{"compound": "BeCu2ZrS4", "space_group": "C2", "method": "hybrid DFT (HSE06)", "calculated band gap [eV]": 2.34}
{"compound": "HgAlBr4", "space_group": "P-1", "method": "GW (G0W0@r²SCAN)", "calculated band gap [eV]": 4.30}
{"compound": "PbSn2Te4Zn", "space_group": "Pmm2", "method": "MS0", "calculated band gap [eV]": 0.00}
{"compound": "Hf4TiN4", "space_group": "I4/m", "method": "BLYP", "calculated band gap [eV]": 0.00}
{"compound": "B3CFeMn3", "space_group": "Pm", "system": "+2.4% biaxial strain in the (001) plane", "method": "DFT (r2SCAN)", "calculated band gap [eV]": 0.00}
{"compound": "CeWO4", "space_group": "C2/c", "method": "hybrid DFT (HSE06)", "remark": "doubtful", "calculated band gap [eV]": 0.97}
{"compound": "Al5HfNi2", "space_group": "I4/mmm", "system": "-1.5% biaxial strain in the (001) plane", "method": "HSE12s", "calculated band gap [eV]": 0.00}
{"compound": "CuCAsS", "space_group": "R3m", "method": "r²SCANh", "calculated band gap [eV]": 1.03}
{"compound": "In4Ga3As6Sb", "space_group": "R3m", "method": "HISS+SOC", "remark": "doubtful: the gap is so narrow that the bands may be crossed or inverted", "calculated band gap [eV]": 0.14}
{"compound": "SrCaS2O8", "space_group": "R-3", "method": "TASK", "calculated band gap [eV]": 8.90}
{"compound": "HfTaW2", "space_group": "Fm-3m", "system": "on the lattice of TaNbW2", "method": "HSEsol", "calculated band gap [eV]": 0.00}
{"compound": "CuCNS", "space_group": "P63mc", "system": "+3.38% shear strain between [0001] and [11-20]", "method": "DD-r²SCANH", "calculated band gap [eV]": 4.12, "observed": "unstrained CuCNS (P63mc): band gap = 3.6 eV"}
{"compound": "BaKSb", "space_group": "P-62m", "method": "hybrid DFT (HSE06)", "calculated band gap [eV]": 1.22}
{"compound": "KNaSr2Cl6", "space_group": "R3", "method": "OFR2", "calculated band gap [eV]": 5.40}
{"compound": "AlFe4Hf3", "space_group": "R-3m", "method": "hybrid DFT (HSE06)", "calculated band gap [eV]": 0.00}
{"compound": "CMo2N3Nb2", "space_group": "P3m1", "system": "at 3 GPa", "method": "DFT (LDA)", "calculated band gap [eV]": 0.00}
{"compound": "HfTa4W5", "space_group": "P4/mmm", "method": "vdW-DF", "calculated band gap [eV]": 0.00}
{"compound": "C2F2O4Xe", "space_group": "C2/m", "system": "-4.5% biaxial strain in the (100) plane, other dimensions held", "method": "HSE12", "calculated band gap [eV]": 5.22}
{"compound": "BaBi2Ca4P2Sr", "space_group": "I4mm", "method": "MS2", "calculated band gap [eV]": 1.16}
{"compound": "Au2InMn", "space_group": "Fm-3m", "system": "on the lattice of MgMnAu2", "method": "TM", "calculated band gap [eV]": 0.00}
{"compound": "CoCr", "space_group": "P4/mmm", "method": "hybrid DFT (HSE06)", "calculated band gap [eV]": 0.00}
{"compound": "Ga2Po4Zn", "space_group": "Aem2", "method": "hybrid DFT (HSE06)", "calculated band gap [eV]": 0.63}
{"compound": "NSc4Ti2", "space_group": "I4/mmm", "method": "hybrid DFT (HSE06)", "calculated band gap [eV]": 0.00}
{"compound": "C4HfMoNb2", "space_group": "C2/m", "system": "-0.75% uniaxial strain along [001]", "method": "hybrid DFT (HSE06)", "calculated band gap [eV]": 0.00}